DFT results

According to DFT-HSE06, AsNaPbTe$_{3}$ (space group Cm) has a calculated band-gap energy of 1.1 eV.
According to r2SCAN+rVV10, ClGaTe (space group Pnnm) has a calculated band-gap energy of 2.5 eV.
At the DFT-HSE06 level, F$_{4}$Pd (space group I4$_{1}$/a) shows a calculated band-gap energy of 0.9 eV.
At the DFT-HSE06 level, AgTe$_{2}$Y (space group P$\bar{4}$2$_{1}$m) shows a calculated band-gap energy of 1.4 eV.
At the DFT-HSE06 level, B$_{2}$K$_{2}$O$_{6}$Ti (space group R$\bar{3}$m) shows a calculated band-gap energy of 3.6 eV.
According to DFT-HSE06, tetragonal Na3PS4 (space group P-421c) has a calculated band-gap energy of 3.4 eV. As measured, it has a band gap of 4.05 eV (powder, UV-vis diffuse reflectance).
According to DFT-r2SCAN, rhombohedral CsGeBr3 (space group R3m) has a calculated band-gap energy of 1.6 eV.
According to DFT-HSE06, HgO$_{2}$Si (space group Fd$\bar{3}$m) has a calculated band-gap energy of 1.6 eV.
At the DFT-r2SCAN level, AsMnO$_{7}$V (space group P1) shows a calculated band-gap energy of 2.0 eV.
At the HSEsol level, AgB$_{2}$CuSe$_{4}$ (space group I$\bar{4}$) shows a calculated band-gap energy of 2.5 eV.
According to DFT-HSE06, ISbSe (space group Pnma) has a calculated band-gap energy of 2.0 eV. As measured, ISbSe (Pnma) has a band gap of 1.7 eV (powder, diffuse reflectance).
At the DFT-HSE06 level, NaAuSe (space group Cmcm) shows a calculated band-gap energy of 2.6 eV.
According to GW (G₀W₀@r2SCAN), NaCaBi (space group F-43m) (start: r²SCAN) has a calculated band-gap energy of 2.1 eV.
According to DFT-HSE06, K2AuOI (space group Pmma) has a calculated band-gap energy of 3.5 eV.
According to r2SCAN+U, CrLa$_{2}$O$_{5}$ (space group Pnma) has a calculated band-gap energy of 1.7 eV.
According to DFT-HSE06, LuS$_{8}$TlZr$_{3}$ (space group R$\bar{3}$m) has a calculated band-gap energy of 1.5 eV.
According to HSEsol, BrCl$_{4}$Cs$_{2}$Pd (space group P4/mmm) has a calculated band-gap energy of 0.0 eV.
According to DFT-PBE, CsFeO$_{2}$ (space group I$\bar{4}$2d) has a calculated band-gap energy of 1.8 eV.
According to DFT-HSE06, HgIn$_{2}$PbTe$_{4}$ (space group I222) has a calculated band-gap energy of 0.0 eV.
At the DFT-r2SCAN level, AuBeGeNb$_{5}$ (space group Fmmm) shows a calculated band-gap energy of 0.0 eV.
At the DFT-HSE06 level, ZrCl2 (space group Pnma) shows a calculated band-gap energy of 1.0 eV.
At the DFT-PBE level, MnNiSi (space group P$\bar{6}$2m) shows a calculated band-gap energy of 0.0 eV.
According to HSEsol, Br$_{6}$Cs$_{2}$Pd (space group P6$_{3}$mc) has a calculated band-gap energy of 2.0 eV. When Br6Cs2Pd (Fm-3m) is measured, the band gap is 1.6 eV (indirect).
According to r2SCAN+rVV10, Ge$_{2}$O$_{6}$Pt (space group P4$_{2}$/mnm) has a calculated band-gap energy of 2.0 eV.